Simulation summary

According to PBE, Cu$_{2}$TlInSe$_{4}$ (I$\bar{4}$) (+2.4% uniaxial strain along [001]) has a cell volume per atom of 26.2 Å3/atom. According to PBEsol, rhodochrosite (manganese carbonate) (+1% [11-20] uniaxial strain) has a cell volume per atom of 10.0 Å3/atom. Experiment gives unstrained MnCO3 (R-3c) a volume of 10.29 Å³/atom (295 K, diffraction).